Computed values

Within RPBE//rev-vdW-DF2, the reaction (MeCp)* + O* → cyclo[C(CH2)CHCHCHCH]* + OH* on Rh(211) is found to have a reaction barrier referenced to the separately adsorbed reactants of 1.32 eV.

Within RPBE//r²SCAN+rVV10, a neutral C atom on Ge's site in clean Ge(001)-2×1, strained by −3.0% in its plane (1.20 nm² cell) (remark: r2SCAN+rVV10 missed its lab check; includes a rearrangement of the surface) is found to have a segregation energy from the ninth to the second atomic layer, negative if favourable of -0.39 eV.

An arsenic interstitial (Asᵢ) in ferroelectric orthorhombic HfO₂ was studied in hybrid DFT (HSE06) (remark: a lower state may be missing; not converged with the cell's size; an unsure finite-size correction; the host's gap may be too narrow; this method missed its lab check), where its E(+5/+3) - E_VBM equals 1.94 eV and its E_CBM - E(+5/+3) equals 4.13 eV.

Within a collision-limit estimate on ωB97M(2)//PBE0-D3(BJ), the gas-phase reaction NbF4(hmds) → NbF4 + hmds (hmds: bis(trimethylsilyl)amido) (remark: not checked against measurements) is found to have a common logarithm of an upper bound on the high-pressure-limit rate constant in s⁻¹ at 200 °C of -21.5, a common logarithm of an upper bound on the high-pressure-limit rate constant in s⁻¹ at 300 °C of -14.0 and a common logarithm of an upper bound on the high-pressure-limit rate constant in s⁻¹ at 400 °C of -8.8.

Within HSE06-D3(BJ)//r²SCAN+rVV10, the reaction MoCl5 → MoCl4* + Cl* at a full inhibitor layer of acetylacetone (enol) (bound by Hacac + OH* → C5H7O2* + H2O; 3.1 per nm²) on a-Ta₂O₅ (4.7 OH/nm²) (simulation cell cross-section 1.27 nm²) (remark: not checked against measurements; from a constrained structure, not a true saddle; one patch of a glass that a learned potential made; other bonds change too; the slab has a lower form) is found to have a ΔE‡ relative to the separated reactants of -0.61 eV and an activation energy E_a referenced to the adsorbed state of 0.50 eV.

adsorbed Al(C₂H₅)Cl on Al-terminated RuAl(100) was studied in optB88-vdW//rev-vdW-DF2 (remark: the same calculation in rev-vdW-DF2 missed its lab check), where its ΔE_f [Al(s), CH₄(g), HCl(g), H₂(g) reference] equals -0.83 eV.

Within hybrid DFT (HSE06), a tantalum-for-indium substitution (Ta_In) in ZnInGaO₄ (R3m, #160) (ordered structure, +2 charge state) (remark: its small supercell probably lowers the symmetry) is found to have a Ta–O distance to the 3 nearest O neighbors of 1.99 angstrom, a radial force constant k_r between Ta and each of its 3 nearest O neighbours of 7.5 eV/Å², a distance from Ta to each of its 4th through 5th closest O neighbors of 2.03 angstrom, a radial spring constant between tantalum and the 4th to 5th closest oxygen atoms of 4.9 eV/Å², a Ta–O distance (6th nearest O atom) of 2.04 angstrom and a k_stretch(Ta–O) for the 6th nearest O of 4.1 eV/Å².

A vacancy on the silicon sublattice (V_Si) in CaSi₂ (R3̄m, #166) was studied in r²SCAN + transition-state theory with r²SCAN vibrations (remark: this method missed its lab check on diffusion in compounds), where its base-10 logarithm of the point-defect diffusivity (cm²/s) at 300 °C for migration within the basal plane equals -5.7.

Within harmonic transition-state theory on RPBE//rev-vdW-DF2, *WOCl₄ + *Si → *WOCl₃ + *SiCl on W(110) (remark: the barrier may be far too high, as the path may not begin at the reactant's lowest pose) is found to have a log10 k_fwd (s⁻¹ per site, unit coverages) at 200 °C of 5.9, a log10 k_fwd (s⁻¹ per site, unit coverages) at 300 °C of 7.1, a log10 k_fwd (s⁻¹ per site, unit coverages) at 400 °C of 8.0 and a log10 of the backward rate constant in site⁻¹ s⁻¹ at 300 °C and unit coverages of -2.7.

the aqueous conversion of [Fe(C6H4O2)2(H2O)2]⁻ (distorted octahedral, sextet, ligand bound by 4 phenolic O) to [Fe(C6H4O2)2(H2O)]⁻ (trigonal bipyramidal, sextet, ligand bound by 4 phenolic O) (balanced by liquid water; ligand, in any protonation state: catecholate) was studied in PBE0-D3(BJ)/SMD//B3LYP-D4 with no outer waters (remark: not checked against measurements), where its Gibbs energy change under standard-state conditions at 25 °C equals 2.7 kJ/mol.

An O atom (bonded to 4 Ga; to 3 Ga without the defect; 3.70 Å from the defect) at an O vacancy holding one H (charge +1; as H on metal; the missing O was bonded to 3 Ga; nearest metals Ga at 1.7 Å, Ga at 1.8 Å, Ga at 2.2 Å, Ga at 3.5 Å and Ga at 3.5 Å) in amorphous Ga-Zn oxide (Ga:Zn = 5:1) was studied in DFT (r2SCAN) (remark: such values missed their lab check; a learned potential made the glass), where its ¹⁷O QCC (C_Q) equals 3.29 MHz and its η_Q equals 0.28.

Within harmonic transition-state theory on rev-vdW-DF2, the reaction Ir(Me-amd)(CO)* → Ir(Me-amd)* + CO* on Ir(111) (Me-amd: N,N'-dimethylacetamidinate) (remark: this method missed its lab check on barriers) is found to have a log10 of the rate constant of the forward reaction in s⁻¹ at 200 °C of 8.9, a log10 of the rate constant of the forward reaction in s⁻¹ at 300 °C of 9.9, a log10 of the rate constant of the forward reaction in s⁻¹ at 400 °C of 10.7 and a log10 of the backward rate constant in site⁻¹ s⁻¹ at 300 °C and unit coverages of 7.9.

The reaction PH3(g) → PH2* + H* (dissociative adsorption) at two neighbouring rebonded atoms at a step's foot (bare Ge and bare Ge) on otherwise H-covered Si(001)-(2×1) with SB steps (rebonded) (periodic surface cell, 4.73 nm²) was studied in r²SCAN+rVV10 (remark: not checked against measurements), where its adsorption energy before reaction, E(adsorbed) − E(separated) equals -0.95 eV and its E(product) − E(separated reactants) equals -1.99 eV.

the reaction Cu(Me-amd)* + O* → Cu* + CH3NC(CH3)(O)NCH3* on Cu(111) (Me-amd: N,N'-dimethylacetamidinate) was studied in optB88-vdW//rev-vdW-DF2 (remark: the same calculation in rev-vdW-DF2 missed its lab check; no saddle was found on the path), where its barrier along the proposed path, relative to the separately adsorbed reactants equals 1.49 eV.

Within ωB97X-D3(BJ), the transition state of the gas-phase reaction CoCp(CO) + cyclo[NHSiH2NHSiH2] → CoH(cyclo[NSiH2NHSiH2])Cp(CO) (triplet path; second reactant: a molecular model of a silazane ring of two Si; surface modeled: silicon nitride) is found to have an absolute value of the imaginary frequency of 751 cm⁻¹, a sum of Hirshfeld charges on the atoms of the first reactant of 0.19 e and a net spin population on the first reactant fragment of 2.00.

As measured, Ni2In3 (P-3m1) has a = 4.387, c = 5.295 Å (diffraction). Within RPBE, Ni₂In₃ (P3̄m1, #164) is found to have an a of 4.493 angstrom and a cell length c of 5.4004 angstrom.